First-principles data

At the PBEsol level, ZrTiS2 (P4mm) shows a softest optical mode frequency at q = 0 (negative if unstable) of 45.98 cm^-1. At the WC level, a neutral vacant Si site (Va_Si) (next to 4 Si and 4 Zr) in zirconium disilicide (Cmcm) (30-site supercell, μ_Si at the Si-rich limit) (remark: doubtful: it includes the strain energy of another functional's geometry) shows an energy of formation of 1.98 eV. At the r2SCAN+D3(BJ) level, Bi2InSbTe6 (Pm) (remark: doubtful) shows a direction-averaged hole mass mh (harmonic mean) of 0.232 m0. In the lab, bulk SiO2 (quartz, P3121) shows a band gap of 9.0 eV (approximate). At the HSE06@PBE level, a (0001) slab of α-quartz silicon(IV) oxide (P3_121) (thickness t = 9.1 Å) shows a calculated band gap Eg of 5.54 eV. At the PBEsol level, AlNbO4 (I-4m2) (remark: doubtful) shows a direction-averaged hole mass mh (harmonic mean) of 2.579 m0. According to PET-OMAD-S (machine-learned potential), Al2NP (P3m1) has a bulk modulus K of 110 GPa. At the r2SCAN level, In2Ga3As4Sb (Cm) shows a mean atomic volume of 26.1 Å³/atom. According to LDA, Mn3Sn (P6_3/mmc) has a magnetic moment per atom of 1.16 μ_B/atom. According to SevenNet-0 (machine-learned potential), a neutral vacant Nb site (Va_Nb) (6-fold site) in Ta4Nb2CN5 (Pm) (24-atom simulation cell, with respect to the elemental phases) has an energy of formation of 3.20 eV. At the optB88-vdW level, a (10-10) slab of stage-1 LiC6 (thickness t = 11.2 Å) (remark: doubtful: it includes the strain energy of another functional's geometry) shows an E_surf of 3.92 J/m². According to RPBE, a (0001) film of Ag (about 7 Å thick, with Co for the outermost Ag) has a magnetic moment per atom of 1.22 μ_B/atom. At the r2SCAN+D3(BJ) level, a sheet of 3R-WS2 (R3m) (2 layers) shows a cleaving energy of 0.47 J/m². According to LDA, a sheet of HfSnS2Se2 (P2/m) (2 layers) (remark: doubtful) has an electron work function of 6.35 eV. According to PET-OMat-S (machine-learned potential), ScInGa2Al2N6 (Cm) has a mean atomic volume of 12.5 Å³/atom. According to PBEsol, a neutral Fe vacancy in FePdSi4 (R-3m) (24-atom cell, from the pure elements) has an energy of formation of 2.03 eV. At the PBEsol level, ScGaInN3 (Pm) shows a Sc–neighbour distance averaged over the 6 closest atoms of 2.233 angstrom and a Ga–neighbour distance averaged over the 6 closest atoms of 2.220 angstrom. At the PBE level, a (111) film of Sn (about 8 Å thick) shows an electron work function of 3.90 eV. According to PET-OMat-S+D3(BJ) (machine-learned potential), a neutral Sb vacancy (site 2 of 2) in Sb6Se2Te7 (C2/m) (30-atom cell, from the pure elements) has an energy of formation of 1.33 eV. At the PBE level, HfZrVTiO8 (Cmm2) shows a formation energy from the elements of -2.97 eV per atom. When Li3PO4 (Pnma) is measured, the optical gap is 8.16 eV (single crystal, 293 K, optical absorption edge at K = 100 cm-1). According to PBE0@PBE, beta-lithium orthophosphate (Pmn2_1) has a calculated largest energy gap near the Fermi level of 8.494 eV and a calculated energy gap between occupied and unoccupied states of 8.494 eV. At the PBE level, Ba3Sr3Pb2O2 (P-4m2) shows a unit-cell parameter a of 5.404 angstrom, a c-axis lattice parameter of 10.75 angstrom, a density of 5.933 g/cm3, a ⟨dNN⟩ of 2.886 angstrom and an O–neighbour distance averaged over the 6 closest atoms of 2.698 angstrom. According to PBE, a (1 0 0) slab of LaFeSi (P4/nmm) (thickness t = 6.1 Å) (remark: doubtful) has an average DOS within approximately ±0.2 eV of the Fermi level of 1.186 states/eV per atom. According to PBE, a (1 0 0) slab of ThCr2Si2-type LaPd2As2 (thickness t = 8.5 Å) has an electron work function of 3.77 eV. At the CHGNet 0.3.0 (machine-learned potential) level, a (0 0 1) slab of alpha-ZrPt (thickness t = 10.7 Å) shows an E_surf of 1.05 J/m². According to rVV10, Ti2ZrRuO8 (Immm) (remark: doubtful: it includes the strain energy of another functional's geometry) has an enthalpy of mixing ΔH_mix from the Cmmm end members TiRuO4 and TiZrO4 of 11.27 meV atom⁻¹. According to rev-vdW-DF2, HfZrCl8 (P-1) has a mean atomic volume of 26.9 Å³/atom. According to PBE, a Mn-for-Ag substitution (Mn_Ag) in AgCuBr2 (R3m) (1/7 substitution) has a unit-cell parameter a of 4.175 angstrom, a c-axis lattice parameter of 21.41 angstrom, an average distance from the dopant site to its 4 nearest neighbors of 2.540 angstrom and a change in cell volume per atom of -0.017 %. According to PBE+D3(BJ), a (11-20) slab of CdHgBe2S4 (P3m1) (thickness t = 3.7 Å) has a calculated minimum direct band gap of 2.715 eV. According to PBE, a (0 1 0) slab of orthorhombic nickel monogermanide (Pnma) (thickness t = 8.7 Å) has an average DOS within approximately ±0.4 eV of the Fermi level of 0.545 states/eV per atom. According to PET-OMat-S (machine-learned potential), Pb3CdSn2TeSe5 (Cmmm) has a formation energy from the elements of -0.46 eV per atom. According to PBEsol, NaAgLi2H8N4 (C2) (remark: doubtful: the cell and its end members may not have kept one structure) has an enthalpy of mixing ΔH_mix from the Fdd2 end members NaLiH4N2 and AgLiH4N2 of 5.056 meV atom⁻¹. According to PBE, Ag on a lattice site (Ag_Cu) in fcc copper (1/27 substitution) has an average DOS within approximately ±0.4 eV of the Fermi level of 0.285 states/eV per atom.